Calculated properties

HfTi3N4 (Pmmm) by r2SCAN meta-GGA -> cell length a 3.064 Å, b-axis lattice constant 4.320 Å, unit-cell edge length c 6.112 Å, density 7.762 g/cc, mean NN distance 2.132 Å, mean bond length at the Hf site for 6-fold coordination 2.178 Å
pentatantalum trisilicide (#69), Zn_Si defect (9-fold site), 1 in 12 by r2SCAN meta-GGA -> cell length a 9.233 Å, b-axis lattice constant 9.234 Å, unit-cell edge length c 11.89 Å, average nearest-neighbor distance at the 9-coordinate dopant site 2.598 Å, per-atom volume change ΔV/V0 0.298 %
NpTe (Pm-3m) by GGA-PBEsol -> cell length a 3.695 Å
Pd3Au2AgSn6 (#12) by r2SCAN meta-GGA -> cell length a 13.38 Å, b-axis lattice constant 4.210 Å, unit-cell edge length c 9.141 Å, density 9.934 g/cc, mean NN distance 2.757 Å, β angle of the conventional unit cell 95.33 °
Hf2Zr2TiS10 (#8) by r²SCAN+D3(BJ) -> cell length a 13.22 Å, b-axis lattice constant 3.603 Å, unit-cell edge length c 13.76 Å
U4B3C5 (#25), Sc_U defect (site 1 of 4), 25% Sc by r2SCAN meta-GGA -> cell length a 3.221 Å, b-axis lattice constant 3.589 Å, unit-cell edge length c 11.78 Å, average nearest-neighbor distance at the 11-coordinate dopant site 2.580 Å, per-atom volume change ΔV/V0 -2.092 %
Zr4Ti3N7 (#2), Fe_Ti defect (site 2 of 2), 1 in 6 by r2SCAN meta-GGA -> cell length a 3.147 Å, b-axis lattice constant 7.060 Å, unit-cell edge length c 7.704 Å, average nearest-neighbor distance at the 6-coordinate dopant site 2.243 Å, per-atom volume change ΔV/V0 0.261 %
wolframite indium orthoniobate by r2SCAN meta-GGA -> cell length a 4.862 Å, b-axis lattice constant 5.804 Å, unit-cell edge length c 5.158 Å, density 6.201 g/cc, mean NN distance 1.956 Å, β angle of the conventional unit cell 91.03 ° [measured: a = 4.843, b = 5.771, c = 5.149 Å (powder X-ray diffraction at ambient conditions, on the paper's own axes)]
Gd2Sn2O7 (Fd-3m), Hf substituting for Gd, 1 in 8 by GGA-PBEsol -> cell length a 10.45 Å, average nearest-neighbor distance at the 8-coordinate dopant site 2.350 Å, per-atom volume change ΔV/V0 -0.209 %
Ti2Pd2In (P4/mbm) by r2SCAN meta-GGA -> cell length a 7.328 Å, unit-cell edge length c 3.156 Å, density 8.297 g/cc, mean NN distance 2.678 Å, separation of the closest pair of atoms 2.629 Å
wolframite-type scandium orthotantalate, As_O defect (next to 2 Sc and 1 Ta), 1 in 16 by HSE06 hybrid DFT -> cell length a 5.114 Å, b-axis lattice constant 6.087 Å, unit-cell edge length c 5.053 Å, average nearest-neighbor distance at the 3-coordinate dopant site 2.615 Å, per-atom volume change ΔV/V0 9.790 %
Mg2PbS3, film with its surfaces parallel to the (11-20) planes, about 8 Å thick (on the ordered crystal's own axes) by GGA-PBEsol -> cell length a 6.597 Å, b-axis lattice constant 9.580 Å, mean NN distance 2.505 Å, thickness t measured between outermost atomic centres 6.141 Å
LaIr2Ga2 (#129) by r2SCAN meta-GGA -> cell length a 4.310 Å, unit-cell edge length c 10.19 Å, density 11.63 g/cc, mean NN distance 2.658 Å, separation of the closest pair of atoms 2.498 Å
diantimony triselenide (#164) by HSE06+D3 -> cell length a 4.002 Å, unit-cell edge length c 9.971 Å, density 5.770 g/cc, mean NN distance 2.812 Å, mean bond length at the Sb site for 6-fold coordination 2.873 Å [measured: Sb2Se3 (orthorhombic, Pnma): density 5.81 g/cm³ (298 K)]
Mg3Sc12Zr (P4/mmm), Cd substituting for Sc (site 2 of 5), 1 in 24 by r2SCAN meta-GGA -> cell length a 4.606 Å, unit-cell edge length c 18.16 Å, average nearest-neighbor distance at the 12-coordinate dopant site 3.187 Å, per-atom volume change ΔV/V0 -0.895 %
Ag6Zn6Sn (#12), Cu_Ag defect (site 3 of 3), 1 in 12 by r2SCAN meta-GGA (remark: doubtful: the cells may differ in a second way, such as a distortion that only some of them made, so their differences needn't come from the stated change) -> cell length a 10.86 Å, b-axis lattice constant 8.763 Å, unit-cell edge length c 5.074 Å, average nearest-neighbor distance at the 14-coordinate dopant site 2.909 Å, per-atom volume change ΔV/V0 -0.897 %